First-principles data

- triclinic Cu6Zn2Ge [P-1], (122) slab: PBEsol surface energy 1.29 J/m²
- rhombohedral CdAlBiTe [R3m]: Boltzmann equation in the hybrid HSE06 share of the lattice thermal conductivity that is tunnelling between modes at 300 K by the Boltzmann equation in HSE06 0.47 %, ratio of the lattice thermal conductivity in HSE06 at 300 K in the best direction to that in the worst 1.15, lattice thermal conductivity in HSE06 at 300 K in the worst direction 6.63 W/(m K), mean width of the phonons, as a share of their frequency, in HSE06 at 300 K 1.0 %, mean lattice thermal conductivity at 300 K by the Boltzmann equation in HSE06 7.28 W/(m K)
- CuMnO2 [C2/m]: r2SCAN+U bulk modulus 127 GPa [experiment: bulk modulus 116 GPa (monoclinic distorted delafossite, powder, synchrotron XRD in diamond anvil cell)]
- trigonal Ba5Cr5O14 [P-3m1]: r2SCAN+U density 5.71 g/cm³, energy above competing phases -1 meV/atom